HSE06 gives Lu1 Na1 Te2 (R-3m) a theoretical E<sub>g</sub>^dir of 3.22 eV and a theoretical E<sub>g</sub> (with SOC) of 1.54 eV. r²SCAN+U gives O5 Pb1 Ti2 (Pmmn) a theoretical E<sub>g</sub>^dir of 3.12 eV. HSE06 predicts that Al2 Mg2 S1 Se4 (P3m1) has a theoretical E<sub>g</sub>^dir of 2.23 eV. Measurements on Cu2 K2 S4 Th1 (C2/m) find an optical gap of 2.17 eV (at an unstated temperature, by optical spectroscopy). HSE06 predicts that Cu2 K2 S4 Th1 (C2/m) has a theoretical E<sub>g</sub>^dir of 2.09 eV, a mass density of 4.45 g/cm^3 and a signed distance to the hull of all other phases (positive above) of 2 meV atom⁻¹.